With DFT-r2SCAN, we obtain for Nb2IrGa3 (P63/mmc) a real part of the dielectric constant at a wavelength of 633 nm of 5.4 and an imaginary permittivity ε″ at 633 nm of 22.
Calculations on Ca3Ga2Si3O12 (Ia-3d) with DFT-r2SCAN yield an energy above the hull (EAH) of 0.0 meV atom⁻¹, an E<sub>coh</sub> of 6.00 eV atom⁻¹ and a theoretical density of 4.14 g/cm^3.
In the lab, La2O2S (P-3m1) shows a volume of 19.70 Å³/atom (diffraction). Calculations on lanthanum oxysulphide (No. 194) with DFT-r2SCAN yield a volume of 20.0 Å³ per atom.
Calculations on TaNbNiRh (P4mm) with DFT-r2SCAN yield a calculated bandgap of 0.00 eV.
Calculations on ScIn<sub>2</sub>NpO<sub>8</sub> (No. 65) with r2SCAN shifted to the HSE06 gap + SOC yield a refractive index along the a axis at 589 nm of 2.39, a refractive index for 589 nm light polarised parallel to the b-axis of 2.23 and a RI at 589 nm (along c) of 2.43.
Calculations on YZnGa (No. 187) with DFT-r2SCAN yield a wavelength of the reflectance dip of 500 nm and a R at the reflectance dip of 39 %.
With DFT-r2SCAN, we obtain for Ti4C2AsS (P-6m2) a mean atoms-in-molecules (AIM) charge on Ti of 1.63 e, a mean atoms-in-molecules (AIM) charge on C of -2.02 e, a mean atoms-in-molecules (AIM) charge on As of -1.19 e and a mean atoms-in-molecules (AIM) charge on S of -1.30 e.
With r2SCAN+rVV10 shifted to the HSE06 gap, we obtain for Cs2Ag2ZrSe2S2 (C2) a refractive index in the long-wavelength limit of 2.25, a high-frequency dielectric constant of 5.06, a 589 nm refractive index of 2.38, a long-wavelength birefringence of 0.063, a birefringence at 589 nm of 0.076 and a V-number of 12.
With DFT-r2SCAN, we obtain for ZrMn2CP (Cmcm) an E<sub>F</sub>-referenced center of mass of the occupied P 3p partial DOS of -5.04 eV.
Calculations on Zr<sub>5</sub>Pb<sub>3</sub>Ge (No. 193) with DFT-r2SCAN yield an intraband plasma frequency of 2.70 eV, a Fermi-surface rms average of v<sub>F</sub> of 3.30 ×10⁵ m/s, a figure of merit ρ<sub>0λ</sub> of 23.8 ×10⁻¹⁶ Ω m², an ω<sub>p</sub>,min of 2.18 eV, an ω<sub>p</sub>,max of 3.50 eV and a ρ<sub>0λ</sub> along the best axis of 15.5 ×10⁻¹⁶ Ω m².
With r2SCAN shifted to the HSE06 gap, we obtain for K<sub>3</sub>Bi<sub>2</sub>(AsO<sub>4</sub>)<sub>3</sub> (No. 15) a direct-transition absorption onset at α = 1 × 10⁴ cm⁻¹ of 4.99 eV, a calculated onset–gap separation (E<sub>onset</sub> − E<sub>gap</sub>) of 0.04 eV, a direct-transition absorption onset at α = 10 × 10⁴ cm⁻¹ of 5.34 eV, an absorption coefficient at 589 nm from direct transitions of 0.00 per μm and a photovoltaic efficiency limit of a 0.5 μm film from direct optical transitions of 0.0 %.
Calculations on CsK<sub>2</sub>RhO<sub>4</sub> (No. 121) with DFT-HSE06 yield a calculated E<sub>g</sub>^dir of 2.57 eV and a bandgap calculated with spin–orbit coupling (SOC) of 2.54 eV.
With r2SCAN+rVV10, we obtain for TlSnPS4 (Pna21) an effective electron mass in the a direction of 0.60 m_e, an effective electron mass in the b direction of 0.62 m_e and a m<sub>e</sub>*[001] of 0.66 m_e.
Calculations on Ba2Pt4GeSb3 (P-4m2) with DFT-r2SCAN yield a volume of 23.5 Å³ per atom.
Calculations on SrAg<sub>6</sub>F<sub>8</sub> (No. 148) with DFT-HSE06 yield a calculated bandgap of 2.47 eV.
With DFT-r2SCAN, we obtain for Y<sub>5</sub>In<sub>2</sub>O<sub>2</sub> (No. 74) a shortest Y–O bond length of 2.20 Å and a shortest Y–In bond length of 3.12 Å.